{"formula": "ReMo₃S₈", "sg": "Imm2", "case": "biaxial ε∥ = +2%, (001) plane", "xc": "PBE+D3(BJ)", "strain energy per atom [meV per atom]": 4.874, "average in-plane stress (σxx + σyy)/2 (tensile > 0) [GPa]": 2.276}
{"formula": "ReW", "sg": "Cmmm", "case": "biaxial ε∥ = -2%, (100) plane", "xc": "PBE", "average volume per atom [Å³ per atom]": 15.3}
{"formula": "Cu₂S", "sg": "Cmcm", "xc": "WC", "remark": "doubtful: it relaxed to a cell whose proportions differ from the given one's by over 8%", "average volume per atom [Å³ per atom]": 15.3, "lab value": "Cu2S (P43212): volume 15.02 Å³/atom (diffraction)"}
{"formula": "Si₂GeN₄", "sg": "P2₁/m", "case": "uniaxial strain ε = -2% along [010]", "xc": "PBE+D3(BJ)", "calculated Eg^dir [eV]": 3.833}
{"formula": "tetragonal SrTiO3", "sg": "I4/mcm", "case": "+1.5% biaxial strain in the (001) plane, other dimensions held", "xc": "PET-OMat-S (machine-learned potential)", "remark": "without LO-TO splitting", "highest optical phonon frequency at Γ [cm-1]": 765, "lab value": "unstrained SrTiO3 (cubic perovskite, Pm-3m): highest zone-centre phonon 544 cm⁻¹ (single crystal, 300 K, infrared ellipsometry)"}
{"formula": "W", "sg": "Im3̄m", "xc": "PBEsol", "C44 [GPa]": 152.2, "lab value": "C44 160.7 GPa (single crystal, 300 K, adiabatic)"}
{"formula": "NbSc₂SrO₆", "sg": "R32", "xc": "r2SCAN+SOC", "average volume per atom [Å³ per atom]": 12.7}
{"formula": "Ti₂CN", "sg": "Pmmn", "xc": "r2SCAN", "near-Fermi-level density of states (DOS, window half-width ≈ 0.2 eV) [states/eV per atom]": 0.276}
{"formula": "GaIn₃Sc₃N₇", "sg": "R3m", "case": "biaxial ε∥ = +0.75%, (0001) plane", "xc": "PET-OMAD-S (machine-learned potential)", "average volume per atom [Å³ per atom]": 11.6}
{"formula": "GaInNAs", "sg": "R3m", "xc": "MACE-MPA-0 (machine-learned potential)", "lowest q = 0 optical phonon frequency ν_opt (minus sign if imaginary) [cm-1]": 66.17}
{"formula": "VGaC₂", "sg": "P3m1", "case": "under biaxial strain of +3.6% in the (0001) plane, other dimensions fixed", "xc": "PBEsol", "near-Fermi-level density of states (DOS, window half-width ≈ 0.2 eV) [states/eV per atom]": 0.314, "strain energy per atom [meV per atom]": 40.28, "average in-plane stress (σxx + σyy)/2 (tensile > 0) [GPa]": 14.64}
{"formula": "B₄NPSb₂", "sg": "R3m", "xc": "PBEsol", "density ρ [g cm⁻³]": 5.123, "mean NN distance [angstrom]": 1.926, "length of lattice vector a [angstrom]": 3.373, "c-axis lattice parameter [angstrom]": 32.75, "average first-shell bond length around the B site [angstrom]": 2.039}